KZn4(BO3)3 (space group P2/c, No. 13) by rVV10 → V/N 12.9 Å³ per atom [measured: volume = 12.70 Å³/atom (diffraction)]
Rb3Ti3O(PO4)3(P2O7) (space group Pca21, No. 29) by DFT-HSE06 → V/N 13.9 Å³ per atom
beta-Nb3Br8 by revPBE+D3 → V/N 24.6 Å³ per atom [measured: volume = 25.64 Å³/atom (diffraction)]
half-Heusler DyNiSb by B3LYP → V/N 21.8 Å³ per atom [measured: volume = 20.92 Å³/atom (diffraction)]
Pd2ZrIn (space group Fm-3m) by DFT-PBE → V/N 18.2 Å³ per atom
ZrSiO4 (space group I41/amd) by r2SCAN+rVV10 → V/N 10.9 Å³ per atom [measured: volume = 10.94 Å³/atom (diffraction)]
rocksalt PbTe by DFT-PBEsol → V/N 33.4 Å³ per atom [measured: volume = 33.73 Å³/atom (diffraction)]
pyrite-type RuS2 (space group Pa-3, No. 205) by AM05 → V/N 14.4 Å³ per atom [measured: volume = 14.72 Å³/atom (diffraction)]
cubic Cu3N by BLYP → V/N 14.7 Å³ per atom [measured: volume = 13.87 Å³/atom (diffraction)]
Pd2MnSn (space group Fm-3m) by DFT-r2SCAN → V/N 16.4 Å³ per atom [measured: volume = 16.25 Å³/atom (diffraction)]
stibnite Sb2S3 by r2SCAN+D3 → V/N 24.6 Å³ per atom [measured: volume = 24.16 Å³/atom (diffraction)]
CdP4 (space group P21/c) by revPBE → V/N 21.7 Å³ per atom [measured: volume = 20.67 Å³/atom (diffraction)]
Cu3Au-type PdAu3 by revTPSS → V/N 16.3 Å³ per atom
ScAu2 (space group I4/mmm, No. 139) by DFT-HSE06 → V/N 18.3 Å³ per atom
Ba (space group Im-3m) by r2SCAN0 → V/N 67.9 Å³ per atom [measured: volume = 62.50 Å³/atom (5 K, diffraction)]
CsCl-type CsAu (space group Pm-3m) by optB86b-vdW → V/N 37.6 Å³ per atom [measured: volume = 38.71 Å³/atom (diffraction)]